Simulation summary

* cubic NbPtTi2 [#225]: DFT-r2SCAN bulk elastic modulus 182 GPa
* cubic GeO3Ti: DFT-PBE bulk elastic modulus 180 GPa
* hexagonal Ga4LaTi [#191]: PET-OMat-S (machine-learned potential) bulk elastic modulus 76 GPa
* orthorhombic As2Ga4PSb [#25]: GFN1-xTB (tight binding) bulk elastic modulus 60 GPa
* monoclinic AlIn3N6Sc2 [#8]: MACE-MPA-0 (machine-learned potential) bulk elastic modulus 163 GPa
* orthorhombic ZrGeO4 (zirconium orthogermanate) [#65]: DFT-PBE bulk elastic modulus 198 GPa [lab value: ZrGeO4 (I41/a): bulk modulus = 238 GPa (high-pressure angle-dispersive powder X-ray diffraction)]
* tetragonal CrNi4 [#87]: SevenNet-0 (machine-learned potential) bulk elastic modulus 191 GPa
* Ni3Ag2Cu [P3m1]: EAM (force field) bulk elastic modulus 117 GPa
* monoclinic YTaO4 (yttrium orthotantalate) [#4]: DFT-PBEsol bulk elastic modulus 166 GPa
* monoclinic LaO6Sn2Ta [#12]: MACE-MPA-0+D3(BJ) (machine-learned potential) bulk elastic modulus 91 GPa
* trigonal AlGaInP3 [#156]: PET-MAD-S 1.6 (machine-learned potential) bulk elastic modulus 75 GPa
* monoclinic AlIn4P5 [#8]: PET-MAD-S 1.6 (machine-learned potential) bulk elastic modulus 67 GPa